Simulation summary

1. orthorhombic yttrium nickel germanide (YNiGe) (#62): r2SCAN meta-GGA lattice constant a 6.927 Å, b-axis length 4.210 Å, lattice parameter c 7.255 Å; vs expt.: a = 6.9, b = 4.203, c = 7.287 Å (Guinier powder X-ray diffraction, on the paper's own axes)
2. NaTlO2 (I41/amd), Hg substituting for Na, 1 in 8: r2SCAN meta-GGA lattice constant a 4.782 Å, lattice parameter c 9.541 Å, ⟨d⟩ from the doped site to its 6 NNs 2.441 Å, change in average atomic volume 1.600 %
3. triclinic CsSnTe₂S (#2), substitutional antimony on the sulfur site (SbS), on 1 of 6 sublattice sites: GGA-PBEsol lattice constant a 7.253 Å, b-axis length 8.392 Å, lattice parameter c 7.990 Å, ⟨d⟩ from the doped site to its 2 NNs 2.836 Å, change in average atomic volume 2.752 %
4. zinc-blende CdS (F-43m), Pb substituting for Cd, 1 in 16: r2SCAN meta-GGA lattice constant a 5.925 Å, ⟨d⟩ from the doped site to its 4 NNs 2.809 Å, change in average atomic volume 2.127 %
5. NaCl-type MnN, substitutional lead on the manganese site (PbMn), on 1 of 16 sublattice sites: r2SCAN meta-GGA (remark: not the ground state) lattice constant a 4.271 Å, ⟨d⟩ from the doped site to its 6 NNs 2.301 Å, change in average atomic volume 5.583 %
6. AgAlO2 (Pna21): r2SCAN meta-GGA lattice constant a 5.391 Å, b-axis length 6.968 Å, lattice parameter c 5.421 Å; vs expt.: a = 5.431, b = 6.98, c = 5.375 Å (diffraction, on the paper's own axes)
7. tetragonal lanthanum gold aluminum silicide (La₂Au₄Al₃Si) (#115), substitutional zinc on the gold site (ZnAu) (site 1 of 3), on 1 of 16 sublattice sites: r2SCAN meta-GGA lattice constant a 4.423 Å, lattice parameter c 10.43 Å, ⟨d⟩ from the doped site to its 4 NNs 2.618 Å, change in average atomic volume -0.295 %
8. trigonal Co-Ag-Cu compound Co₂AgCu₂ (#156), substitutional lithium on the silver site (LiAg) (site 2 of 2), dopant: Li, 16.7%: GGA-PBEsol lattice constant a 2.561 Å, lattice parameter c 21.01 Å, ⟨d⟩ from the doped site to its 12 NNs 2.680 Å, change in average atomic volume -1.748 %
9. monoclinic AlNbO4 (C2/m), Zr substituting for Al, 1 in 6: r2SCAN meta-GGA lattice constant a 12.25 Å, b-axis length 3.806 Å, lattice parameter c 6.579 Å, ⟨d⟩ from the doped site to its 6 NNs 2.080 Å, change in average atomic volume 3.654 %
10. Hf2WTiC4 (R3m): r2SCAN meta-GGA lattice constant a 3.177 Å, lattice parameter c 31.04 Å
11. cubic AgBC₄N₄ (#215), substitutional ruthenium on the silver site (RuAg), on 1 of 4 sublattice sites: r2SCAN meta-GGA lattice constant a 5.691 Å, ⟨d⟩ from the doped site to its 4 NNs 2.066 Å, change in average atomic volume -2.717 %
12. MgCdZnO3 (P2/m): r2SCAN meta-GGA lattice constant a 5.439 Å, b-axis length 3.128 Å, lattice parameter c 7.654 Å
13. trigonal Hf₃Zr₃C₄N₂ (#164), substitutional sulfur on the nitrogen site (SN), on 1 of 6 sublattice sites: r2SCAN meta-GGA lattice constant a 3.307 Å, lattice parameter c 16.23 Å, ⟨d⟩ from the doped site to its 6 NNs 2.527 Å, change in average atomic volume 2.575 %
14. LaVO4 (P21/c), Ir substituting for V, 1 in 4: HSE06 hybrid DFT lattice constant a 6.761 Å, b-axis length 7.308 Å, lattice parameter c 8.331 Å, ⟨d⟩ from the doped site to its 4 NNs 1.848 Å, change in average atomic volume 1.694 %
15. hexagonal scandium aluminum phosphide (ScAl₂P₃) (#187): r2SCAN meta-GGA lattice constant a 3.612 Å, lattice parameter c 9.011 Å
16. V3S5 (P-1): GGA-PBEsol lattice constant a 5.533 Å, b-axis length 6.629 Å, lattice parameter c 7.760 Å
17. Ta2Co2AlSb (I-42d): r2SCAN meta-GGA lattice constant a 5.818 Å, lattice parameter c 11.63 Å, D_calc 10.61 g/cc, mean NN distance 2.482 Å, shortest interatomic distance 2.463 Å
18. gallium selenide (GaSe₂), two-dimensional (2D) nanosheet: GGA-PBEsol lattice constant a 3.803 Å, b-axis length 7.662 Å, vertical distance between the top and bottom atoms 2.979 Å
19. tetragonal calcium manganese iridium germanide (CaMnIrGe₂) (#119): r2SCAN meta-GGA lattice constant a 4.041 Å, lattice parameter c 10.88 Å, D_calc 8.084 g/cc, mean NN distance 2.607 Å, shortest interatomic distance 2.476 Å
20. orthorhombic scandium gold oxide (ScAuO₃) (#65): r2SCAN meta-GGA lattice constant a 8.069 Å, b-axis length 10.09 Å, lattice parameter c 3.160 Å
21. monoclinic Hf-Cu-Ga compound Hf₃Cu₆Ga₅ (#12): r2SCAN meta-GGA lattice constant a 12.34 Å, b-axis length 8.756 Å, lattice parameter c 4.044 Å
22. triclinic Hf-Ni-Zn compound HfNiZn₁₁ (#2): r2SCAN meta-GGA lattice constant a 4.960 Å, b-axis length 6.547 Å, lattice parameter c 6.578 Å
23. monoclinic hafnium tantalum titanium selenide (HfTa₂TiSe₈) (#8): r2SCAN+D3(BJ) lattice constant a 13.85 Å, b-axis length 3.558 Å, lattice parameter c 12.37 Å, D_calc 7.433 g/cc, mean NN distance 2.581 Å, conventional-cell β 116.5 deg
24. Y3Sc2 (R-3m): r2SCAN meta-GGA lattice constant a 3.496 Å, lattice parameter c 42.17 Å